| Formula | Symmetry | Case | Functional | Remark | Result | measured |
|---|---|---|---|---|---|---|
| MgCdS2 | R3m | As substituting for S (next to 1 Cd and 3 Mg), 1 in 14 | PBE+D3(BJ) | - | net magnetic moment of the simulation cell (spin only) 1 Bohr magnetons; largest single-site spin moment (m_max) 0.488 Bohr magnetons | - |
| LuMg | - | slab model of the (11-20) surface, about 10 Å thick, with Sc for the outermost Lu | PW91 | - | density of states N(E) averaged over approximately EF ± 0.2 eV 1.577 states/eV per atom | - |
| Ru3Ga | P63/mmc | neutral Ga vacancy, 24-atom cell, Ga-rich | PET-MAD-S 1.6 (machine-learned potential) | - | defect formation energy 2.7 eV | - |
| TiS | P63/mmc | neutral S vacancy, 36-atom cell | PBEsol | - | density of states N(E) averaged over approximately EF ± 0.4 eV 0.665 states/eV per atom | - |
| Ru₂PAs | Pmn2₁ | (010)-oriented surface, 11.2 Å film | PBEsol | - | surface energy per unit area 2.1 J m⁻² | - |
| α-PbO2-type tin(IV) oxide | - | (100)-oriented surface, 4.7 Å film | PBEsol | - | ionization potential 7.9 eV | SnO2 (P42/mnm): ionisation energy = 8.6 eV |
| TiHfC₂ | R-3m | - | PBE | - | mean atomic volume 11 Å^3/atom | - |
| Tl₃Cl₂I | P-6m2 | (11-20)-oriented surface, 9.2 Å film | PBEsol | - | ionization potential 5.4 eV | - |
| B2 nickel monoaluminide | Pm-3m | (110)-oriented surface, 8.2 Å film | PBE | - | E_vac − EF 4.8 eV | work function = 4.81 eV (CsCl structure (B2), (110) face, photoemission low-energy cutoff) |
| Co₈Nb₃Ti | P-4m2 | neutral Nb monovacancy (VNb) (next to 12 Co and 4 Nb), 24-atom cell, from the pure elements | PET-OMat-S (machine-learned potential) | - | defect formation energy 2.3 eV | - |
| LaSr | P-6m2 | (11-20)-oriented surface, 15.4 Å film | PBEsol | - | theoretical band gap Eg 0.0 eV | - |
| ScTaMo4 | F-43m | neutral Ta vacancy, 24-atom cell | PBE | - | avg. 1NN radial relaxation around the defect (+ outward, − inward) 0.010 Å; displacement d_max of the most displaced host atom 0.018 Å | - |
| chalcopyrite MgSiAs2 | I-42d | neutral Si-on-As antisite, 32-atom cell, from the pure elements | r²SCAN | doubtful: it includes the strain energy of another functional's geometry | defect formation energy 2.0 eV | - |
| Ru₄Ge₃Si | R3 | neutral Ge-on-Si antisite (GeSi), 32-atom cell | r²SCAN | - | theoretical energy gap between occupied and unoccupied states 0.182 eV | - |
| Ni₄La₂SiGe₃ | Amm2 | - | PET-OMat-S (machine-learned potential) | - | mean atomic volume 17 Å^3/atom | - |
| ZrHfSi₂O₈ | I-4m2 | In-on-Si substitution (InSi) (site 2 of 2), 1 in 8 | PBE | - | a-axis lattice constant 6.674 Å; c-axis lattice parameter 6.158 Å; mean distance between the dopant and its 4 nearest neighbours 1.991 Å; volume change per atom 3.106 % | - |
| SnSi₂Ge₃ | P3m1 | - | PBEsol | - | a-axis lattice constant 4.065 Å; c-axis lattice parameter 9.958 Å | - |
| Ta₅ZrC₆ | P-3m1 | - | r²SCAN | - | a-axis lattice constant 3.180 Å; c-axis lattice parameter 15.61 Å | - |
| Ti₄HfN₅ | R-3m | - | r²SCAN | - | density of states N(E) averaged over approximately EF ± 0.4 eV 0.400 states/eV per atom | - |
| hexagonal GdH₃O₃ | - | (0001)-oriented surface, 3.6 Å film | PBE | - | film thickness (nucleus to nucleus) 4.134 Å; shortest nearest-neighbor distance 0.968 Å | - |
| W2Mo2SeSTe6 | Pm | - | LDA | doubtful: it includes the strain energy of another functional's geometry | energy relative to the composition-weighted average of WMoSeTe₃ and WMoSTe₃ in their Pm forms -2.629 meV/atom | - |
| MoSTe | Cm | 2D form, 2 layers | LDA | doubtful | ionization potential 5.4 eV | - |
| hafnium titanate | Pmma | (100)-oriented surface, 7.8 Å film | r²SCAN | - | electron affinity χ 4.2 eV | - |
| Cu₂ClI | Pmc2₁ | - | PBE+D3(BJ) | - | direction-averaged hole mass mh (harmonic mean) 0.562 m0 | - |